Compound	Symmetry	Case	Functional	Cell volume per atom [Å³/atom]	expt.
La₂O₂S	Pnnm	-	DFT (r2SCAN)	20	La2O2S (P-3m1): volume 19.70 Å³/atom (diffraction)
Mg₂Ag₂Ga₂SeS₅	P1	-	optPBE-vdW	23	-
tetragonal SrWO₄	-	-	DFT (r2SCAN)	15	-
SrTiP₂O₈	P3̄	-	HISS+SOC	13	SrTiP2O8 (C2/c): volume 12.90 Å³/atom (293 K, diffraction)
Ba4MgZn3Ge4	I-42m	-	SevenNet-l3i5 (machine-learned potential)	28	-
TaTi₃C₂	Pm	-	DFT (r2SCAN)	13	-
CaBiO₂I	I4mm	-	AM05	21	-
Bi₄O₇	P1̄	-3% (100) biaxial strain	DFT (r2SCAN)	15	unstrained Bi4O7 (P-1): volume 15.47 Å³/atom (diffraction)
Si	Pbam	-	DFT (r2SCAN)	21	Si (Fd-3m): volume 20.02 Å³/atom (300 K, diffraction)
zinc-blende CdS	F-43m	-	AFQMC	25	volume 24.81 Å³/atom (diffraction)
LaHfNbO₆	P3̄1c	+1% (0001) biaxial strain	DFT-PBEsol	14	-
Ti6O	P-31m	+3.6% uniaxial strain along [0001]	DFT (r2SCAN)	16	unstrained Ti6O (P-31m): volume 15.43 Å³/atom (diffraction)
Zr₂AgAl	P4/mmm	uniaxial strain ∥ [110]: +1.5%	DFT-PBEsol	19	-
GaAl₂BSb₄	Pm	-	PET-OMAD-S (machine-learned potential)	26	-
SrCaAg4	Cm	-	DFT-PBEsol	23	-
InGa₄N₂As₃	R3m	under 3 GPa pressure	r2SCAN+D3(BJ)	18	-